DFT results

## α-MnMoO4 (C2/m)
LDA results
remark: it relaxed far from the starting structure
spin contribution to the Mn magnetic moment: 3.43 μB

## higher manganese silicide Mn15Si26
revPBE results
spin contribution to the Mn magnetic moment: 0.15 μB

## Mn2Mo3O8 (P63mc), on the r2SCAN+U structure
PBEsol with its own U and V results
spin contribution to the Mn magnetic moment: 4.20 μB
experiment: ordered moment = 4.2 μB (for Mn, 2 K, neutron powder diffraction)

## BiMnO3 (C2/c)
r2SCANh results
spin contribution to the Mn magnetic moment: 3.36 μB
experiment: BiMnO3 (monoclinic perovskite, C2): ordered moment = 3.2 μB (for Mn, 20 K, neutron powder diffraction)

## Mn4Nb2O9 (No. 165)
PBE results
spin contribution to the Mn magnetic moment: 3.96 μB
experiment: ordered moment = 5 μB (for Mn, approximate, neutron diffraction)

## spessartine garnet Mn3Al2Si3O12
r2SCANh results
spin contribution to the Mn magnetic moment: 4.35 μB

## B1 manganous oxide
vdW-DF2 results
spin contribution to the Mn magnetic moment: 4.10 μB
experiment: ordered moment = 5 μB (for Mn, neutron diffraction)

## full-Heusler Cu2MnIn
PBE results
spin contribution to the Mn magnetic moment: 3.65 μB

## MnGa4 (No. 229)
revTPSS results
spin contribution to the Mn magnetic moment: 1.23 μB
experiment: ordered moment = 0.8 μB (for Mn, at 1.5 K, by neutron powder diffraction, on a polycrystal)

## rhodochrosite (MnCO3) (R-3c)
PBEsol results
spin contribution to the Mn magnetic moment: 4.11 μB
experiment: ordered moment = 5 μB (calcite, for Mn)

## braunite Mn7SiO12
r2SCAN0 results
spin contribution to the Mn magnetic moment: 4.31 μB

## alpha-manganese monoarsenide (No. 194)
PBE results
spin contribution to the Mn magnetic moment: 2.87 μB
experiment: ordered moment = 3.5 μB (NiAs type, powder, for Mn, 130 K, magnetic form factor extrapolated to zero scattering vector, neutron diffraction)

## Pb2MnO4 (P-421c)
PBE0 results
spin contribution to the Mn magnetic moment: 2.59 μB

## tetragonal spinel manganomanganic oxide
r2SCANh results
spin contribution to the Mn magnetic moment: 4.01 μB
experiment: ordered moment = 4.65 μB (for Mn, the largest, on the Mn²⁺ site, at 4.2 K, by neutron diffraction)

## Mn5Si3O12 (Ia-3d)
AM05 results
spin contribution to the Mn magnetic moment: 4.23 μB

## mullite-type BiMn2O5
vdW-DF-cx results
spin contribution to the Mn magnetic moment: 2.95 μB

## barium manganese tetrafluoride (No. 36)
rev-vdW-DF2 results
spin contribution to the Mn magnetic moment: 4.08 μB
experiment: ordered moment = 4.8 μB (for Mn, neutron diffraction)

## manganese tetraboride (No. 14)
AM05 results
spin contribution to the Mn magnetic moment: 0.00 μB

## hexagonal Mn5Si3
HSEsol results
spin contribution to the Mn magnetic moment: 3.54 μB
experiment: ordered moment = 2.3 μB (for Mn, the largest of the sites' moments)

## Heusler Ru2MnGa (Fm-3m)
LAK results
spin contribution to the Mn magnetic moment: 3.40 μB

## Sm2Mn3Sb4S12 (No. 12)
LAK results
remark: 4f moments left out
spin contribution to the Mn magnetic moment: 4.33 μB

## hexagonal yttrium manganate (No. 185)
PBE+U results
spin contribution to the Mn magnetic moment: 3.39 μB
experiment: ordered moment = 3 μB (hexagonal ferroelectric, for Mn, neutron diffraction)

## Mn2ZnAs2 (No. 164)
r2SCAN results
spin contribution to the Mn magnetic moment: 3.95 μB

## half-Heusler MnIrSn
vdW-DF2 results
spin contribution to the Mn magnetic moment: 3.66 μB